DFT results

| crystal | space group | case | method | volume [Å³ per atom] | experiment |
|---|---|---|---|---|---|
| anatase hafnium oxide | I41/amd | - | PBE | 14 | HfO2 (P21/c): volume 11.53 Å³/atom (diffraction) |
| HfZrSi2O8 | I-4m2 | (001) plane strained biaxially by +3% | MACE-MPA-0 (machine-learned potential) | 12 | - |
| PtMoSe2Te2 | P3m1 | - | r²SCAN+D3(BJ) | 23 | - |
| Ga3AlPAs3 | R3m | (0001) plane strained biaxially by +1% | PET-MAD-S 1.6+D3(BJ) (machine-learned potential) | 22 | - |
| Sr4Fe4O11 | Cmmm | under uniaxial strain of -2% in the [001] direction | MACE-MPA-0 (machine-learned potential) | 13 | unstrained Sr4Fe4O11 (Cmmm): volume 12.17 Å³/atom (diffraction) |
| Eu2SeTe | R-3m | (0001) plane strained biaxially by +1.6% | SevenNet-l3i5 (machine-learned potential) | 33 | - |
| cubic sodium tantalate | - | - | SevenNet-0+D3(BJ) (machine-learned potential) | 12 | volume 12.15 Å³/atom (diffraction) |
| Mg2ZnO3 | P-3m1 | under uniaxial strain of +1.6% in the [1-100] direction | PBE | 10 | - |
| CaPbTi2O6 | P4mm | - | LDA | 12 | - |
| Cu2ClBr | P3m1 | (0001) plane strained biaxially by +0.8% | PBE | 22 | - |
| TaNbO5 | Cmmm | - | PET-OMAD-S (machine-learned potential) | 19 | - |
| GaAlNP | R3m | at 5 GPa | r2SCAN | 15 | - |
| InGaAl4N6 | P3m1 | pressurized to 5 GPa | PET-OMat-S (machine-learned potential) | 11 | - |
| Ag2CoAl | P3m1 | pressurized to 2.5 GPa | PBEsol | 14 | - |
| MgZnO2 | P3m1 | - | MACE-MPA-0 (machine-learned potential) | 12 | - |
| Zr2TiN3 | C2/m | ordering with C2/m symmetry, 50% of pairs unlike | PET-OMat-S (machine-learned potential) | 11 | - |